Computed values

compound	symmetry	method	remark	result	experimental value
a-SiO2 with a Mo3La metal gate	-	r2SCAN meta-GGA	a learned potential made the glass	effective work function 3.26 eV; work function of the parted electrode 2.60 eV; unrelaxed work of separation 1.96 J/m²	-
tetragonal Si3Ge(112) [diamond structure (110)] on cubic GaSb(110)	-	r²SCAN+rVV10 with HSE06 band edges	-	valence offset (film less substrate) 0.110 eV; conduction offset (film less substrate) 0.320 eV	-
Mo(110)/1L-SnSe	-	r²SCAN+rVV10 with HSE06 band edges	the sheet didn't stay whole; this method failed a lab check: a barrier's change between two contacts, against spectra	electron barrier 0.498 eV; hole barrier 1.05 eV	-
α-Al(110)/cubic CdTe(110) interface	-	r²SCAN+rVV10 with HSE06 band edges	this method failed a lab check: a barrier's change between two metals on one substrate	electron barrier 0.232 eV; hole barrier 1.06 eV	Al on CdTe: Schottky barrier for electrons = 0.76 eV (298 K, vacuum-cleaved surface, photoresponse), Schottky barrier for holes = 0.68 eV (interface Fermi level relative to valence band maximum)
rhombohedral Ga3O7P	R3m	r2SCAN meta-GGA	-	volume 11 Å³/atom	volume = 11.06 Å³/atom (293 K, diffraction)
Mg on ZnTe(110)	-	r²SCAN with HSE06 band edges	this method failed a lab check: a barrier's change between two contacts on one III–V crystal; this method failed a lab check: a barrier's change between two nitrides or other such compounds on Si or Ge	electron barrier 0.778 eV; hole barrier 1.18 eV	-
P42/mnm RuO2(101) on P63/mmc V2AlC(0001)	-	r²SCAN+rVV10	-	work of separation 5.14 J/m²; shortest distance across 1.77 Å; contact potential 0.425 eV	-
t-HfO2(100) on an InSe(0001) (P-6m2) substrate, fit 2	-	r²SCAN+rVV10	-	work of separation 0.504 J/m²; shortest distance across 3.00 Å; interface dipole 0.323 eV	-
2D heterostructure CaFI/GaS	-	r²SCAN+rVV10 with HSE06 band edges	this method failed a lab check: barrier for holes	hole barrier from the lower sheet into the upper 0.209 eV	-
orthorhombic Ni2Si(001) on a wolframite-type NiWO4(120) substrate	-	r²SCAN+rVV10	this method failed a lab check: work of separation	work of separation 1.38 J/m²	-
cubic Si(110) on C-type Dy2O3(110)	-	r²SCAN+rVV10 with HSE06 band edges	4f levels left out	valence offset (film less substrate) 3.28 eV; conduction offset (film less substrate) -1.10 eV	-
Lu5Ge3	P63/mcm	r2SCAN meta-GGA	-	net magnetic moment 0.0 μB/atom	-
F-43m ZnS(110) on I4mm BaSrTi2O6(110) [perovskite (100)], fit 2	-	r²SCAN+rVV10 with HSE06 band edges	-	valence offset (film less substrate) 1.71 eV; conduction offset (film less substrate) 1.81 eV	-
tetragonal CoPt(001) on a cubic TaN(100) substrate	-	r²SCAN+rVV10	-	work of separation 3.57 J/m²; shortest distance across 2.42 Å; contact potential 2.25 eV	-
Er3Si5/ZnSe(001)	-	r²SCAN with HSE06 band edges	this method failed a lab check: a barrier's change between two contacts on one III–V crystal; this method failed a lab check: a barrier's change between two nitrides or other such compounds on Si or Ge; 4f levels left out	electron barrier 1.03 eV; hole barrier 1.26 eV	-
body-centered cubic Nb(100) on a monoclinic ZrO2(11-1) substrate	-	r²SCAN+rVV10	this method failed a lab check: work of separation	work of separation 2.28 J/m²	-
Y2Cr2C3	C2/m	r2SCAN meta-GGA	-	energy given off on taking up solid Al 0.57 eV per Al atom; mass that the first step takes up as Al 11.3 %	-
F-43m GaSb(100) on I-4 ZnAl2Te4(001), fit 2	-	r²SCAN+rVV10	-	work of separation 1.29 J/m²; shortest distance across 2.62 Å; interface dipole -0.386 eV	-
In0.25Al0.5Ga0.25N–GaN heterointerface, coherently strained to (0001)-oriented GaN	-	HSE06 with spin–orbit coupling	-	electron barrier from the first layer into the second 0.135 eV; calculated second layer's gap 3.22 eV	-
hexagonal BN(0001) on a trigonal SrMg2Bi2(0001) substrate, fit 2	-	r²SCAN+rVV10	-	work of separation 0.358 J/m²; shortest distance across 2.74 Å; interface dipole -1.11 eV	-
cubic LaPb3(110) on an orthorhombic antiperovskite Ca3AsN(100) substrate	-	r²SCAN+rVV10	this method failed a lab check: work of separation	work of separation 1.36 J/m²	-
face-centered cubic Ag(100) on a PbFCl-type NdSF(001) substrate	-	r²SCAN+rVV10	-	shortest distance across 2.75 Å; interface dipole -0.476 eV	-
orthorhombic InGaN2(100) [wurtzite (11-20)] on a cubic AlP(110) substrate	-	r²SCAN+rVV10	-	work of separation 1.81 J/m²; shortest distance across 1.77 Å; interface dipole -1.37 eV	-
orthorhombic MgB4(100) on rhombohedral Bi2Te3(0001)	-	r²SCAN+rVV10 with HSE06 band edges	-	valence offset (film less substrate) 1.67 eV; conduction offset (film less substrate) 2.09 eV	-